| crystal | space group | system | method | remark | result | measured |
|---|---|---|---|---|---|---|
| Cd2 S1 Se1 | R3m, No. 160 | - | PBEsol | - | lattice constant a 4.215 Å; lattice constant c 20.69 Å; density 5.255 g/cm³; mean distance to the nearest neighbour 2.555 Å | - |
| C2 Si1 Sn1 | P3m1, No. 156 | (0001) biaxial strain, ε_∥ = -2.25%, ε_⊥ = 0 | GW (G0W0@PBE) | - | calculated smallest direct gap 3.062 eV | - |
| S1 Se1 Sn2 | Pmm2, No. 25 | uniaxial strain ε = -1.5% along [010] | PET-OMat-S (machine-learned potential) | - | volume 26 Å³/atom | - |
| Al1 Cu2 Ga1 O4 | P312, No. 149 | - | SevenNet-l3i5 (machine-learned potential) | - | energy of formation -1.7 eV/atom | - |
| LaAgOS | P3m1 | - | PBE | - | lattice constant a 4.196 Å; lattice constant c 5.864 Å; density 5.475 g/cm³; mean distance to the nearest neighbour 2.423 Å; shortest distance from O to its first shell of neighbours 2.423 Å; longest distance from O to its first shell of neighbours 2.423 Å | LaAgOS (P4/nmm): density 6.3 g/cm³ (directly measured, not from X-ray cell, measured density) |
| Co2 Fe1 Ni1 | P-6m2, No. 187 | - | WC | doubtful: it includes the strain energy of another functional's geometry | energy of formation 0.0 eV/atom | - |
| zinc-blende SiC | - | - | HSE06@PBE | - | calculated band gap 2.3 eV | band gap 2.3 eV (β (cubic, 3C)) |
| O6 Ru1 Sr2 Zr1 | P4/mmm, No. 123 | initial structure: P4/mmm | PBE | - | lattice constant a 4.079 Å; lattice constant c 8.127 Å; density 5.693 g/cm³; mean distance to the nearest neighbour 2.174 Å; shortest distance from Ru to another atom 1.972 Å | - |
| Cd1 Sn1 Te2 | R-3m, No. 166 | - | PBEsol | - | lowest optical phonon at the zone centre (negative if imaginary) 64.72 cm⁻¹ | - |
| Ta1 Ti1 | Cmmm, No. 65 | - | PBEsol | - | energy of formation 0.1 eV/atom | - |
| Cd4 Se1 Te3 | Cm, No. 8 | (100) biaxial strain, ε_∥ = +2.4%, ε_⊥ = 0 | r2SCAN | - | mean electron mass 0.09 m_e | - |
| hcp Cu | - | - | LDA | - | volume 11 Å³/atom | Cu (Fm-3m): volume 11.79 Å³/atom (293 K, diffraction) |
| ScAlN2 | P3m1 | - | PBEsol | - | volume 12 Å³/atom | - |
| Pb4 Se1 Te3 | R-3m, No. 166 | - | PBE | - | lattice constant a 4.580 Å; lattice constant c 44.89 Å; density 7.883 g/cm³; mean distance to the nearest neighbour 3.222 Å | - |
| Al3 As1 P2 | P3m1, No. 156 | - | PBEsol | - | volume 22 Å³/atom | - |
| Te2 W1 | R3m, No. 160 | - | PBE | - | calculated band gap 0.9 eV | Te2 W1 (1T' monolayer, Pmn21): band gap 0.06 eV (monolayer, film, doped, ARPES) |
| Ge1 O2 | Pccn, No. 56 | - | PBE | - | calculated smallest direct gap 2.911 eV | Ge1 O2 (rutile, P42/mnm): band gap 4.68 eV |
| WMoN2 | P-3m1 | - | PET-OMat-S (machine-learned potential) | - | bulk modulus 351 GPa | - |
| MgCoAu | Amm2 | at 2.5 GPa | r2SCAN | - | net moment 0.6 μB/atom | - |
| I1 Na1 Si1 Sr2 | P4mm, No. 99 | under +4.5% shear between [100] and [001] | PET-MAD-S 1.6 (machine-learned potential) | without LO-TO splitting | top optical phonon 276 cm-1 | - |
| In3Ga3Al2Sb8 | P3m1 | - | PBE | - | volume 32 Å³/atom | - |
| Co1 P1 W1 | Pnma, No. 62 | biaxial ε_∥ = +3%, (001) plane | WC | - | density of states within about 0.4 eV of the Fermi level 0.614 states/eV per atom; energy relative to the unstrained cell 30.37 meV/atom; mean in-plane stress, positive in tension 12.84 GPa | - |
| Hf1 Mg1 Ti2 | Pmm2, No. 25 | at 8 GPa | PBEsol | - | density of states within about 0.2 eV of the Fermi level 1.238 states/eV per atom | - |
| Cd1 S1 Te2 Zn2 | Cm, No. 8 | - | MACE-MPA-0 (machine-learned potential) | - | lowest optical phonon at the zone centre (negative if imaginary) 47.03 cm⁻¹ | - |